Computed values

Within r2SCAN, Tm2Ir2H3 [Im-3m, No. 229] (remark: 4f moments left out) is found to have a net magnetic moment μ of 0.00 μB per atom.
NaScTi2O6 [P2_1/m, No. 11] was studied in HSE06, where its computed minimum vertical gap between the valence and conduction bands equals 3.98 eV.
RbLiSe [P4/nmm] was studied in r2SCAN, where its heat of formation equals -1.38 eV atom⁻¹.
CoMnS2 [R3m, No. 160] was studied in r2SCAN+rVV10, where its computed minimum vertical gap between the valence and conduction bands equals 1.19 eV.
LiLaSnP2 [Pnma, No. 62] was studied in r2SCAN, where its heat of formation equals -0.95 eV atom⁻¹.
CsKFe2S4 [Cmc2_1, No. 36] was studied in r2SCAN, where its calculated density equals 3.02 g/cm³, its formation energy with respect to competing phases equals 9 meV atom⁻¹ and its cohesive energy equals 3.89 eV atom⁻¹.
Experimentally, Bi2WO6 (Pca21) has a formation enthalpy of -1441 kJ/mol (oxide-melt solution calorimetry). Bi2WO6 [Fmm2] was studied in r2SCAN, where its heat of formation equals -1.83 eV atom⁻¹.
Ta6Ni8Os8Be7 [Fm-3m, No. 225] was studied in r2SCAN, where its calculated density equals 14.64 g/cm³, its formation energy with respect to competing phases equals 146 meV atom⁻¹, its cohesive energy equals 6.37 eV atom⁻¹ and its density of states at the Fermi energy equals 0.64 per eV per atom.
Lu2BiO4Br [P4mm, No. 99] was studied in r2SCANh, where its net magnetic moment μ equals 0.00 μB per atom.
Within HSE06, CoFe2O4 [P4_122, No. 91] is found to have a mean atomic volume of 10.5 A^3/atom.
Within r2SCAN, LiVF3 [I4_122, No. 98] is found to have a calculated density of 2.32 g/cm³, a formation energy with respect to competing phases of 197 meV atom⁻¹ and a cohesive energy of 4.67 eV atom⁻¹.
pyrite-type MgSe2 was studied in PBE, where its mean atomic volume equals 23.1 A^3/atom.
In the lab, Hg2WO4 (phase not stated) shows a formation enthalpy of -958 kJ/mol (298 K). Hg2WO4 [C2/c, No. 15] was studied in r2SCAN, where its heat of formation equals -1.50 eV atom⁻¹.
Within r2SCAN+rVV10, fully quasi-harmonic, Cs2ZnPdF6 [Fm-3m, No. 225] is found to have a fully quasi-harmonic mean linear thermal expansivity at T = 300 K computed with r2SCAN of 18.1 10⁻⁶/K.
LuScPtZn [P4/nmm] was studied in r2SCAN, where its mean atomic volume equals 19.0 A^3/atom.
HfZr5Pt3 [Fmmm, No. 69] was studied in r2SCAN, where its heat of formation equals -0.82 eV atom⁻¹.
Within HSEsol, Li2CaGeSe4 [I-4, No. 82] is found to have a computed band gap Eg of 3.03 eV.
Within PBE, BaSc2Ac2O7 [I4/mmm, No. 139] is found to have a calculated density of 7.16 g/cm³ and a cohesive energy of 6.62 eV atom⁻¹.
Ba2CeTaO6 [Fm-3m, No. 225] was studied in r2SCAN, where its heat of formation equals -3.37 eV atom⁻¹.
Eu2PBr2 [P-3m1, No. 164] was studied in r2SCAN+rVV10 (remark: the magnetic order is undecided), where its net magnetic moment μ equals 2.60 μB per atom.
HfZr2I6 [C2/m, No. 12] was studied in HSE06, where its computed band gap Eg equals 0.63 eV.
Experiment gives SrBi2O6 (P-31m) a volume of 15.77 Å³/atom (diffraction). SrBi2O6 [P6_3/mcm, No. 193] was studied in r2SCAN, where its mean atomic volume equals 16.2 A^3/atom.
TaZnGa [P4_122, No. 91] was studied in r2SCAN, where its heat of formation equals -0.25 eV atom⁻¹.
As measured, RhSbTe (pyrite type) has a density of 8.96 g/cm³ (298 K, X-ray density). Within r2SCAN, RhSbTe [Pca2_1, No. 29] is found to have a calculated density of 8.72 g/cm³, a formation energy with respect to competing phases of -73 meV atom⁻¹ and a cohesive energy of 3.98 eV atom⁻¹.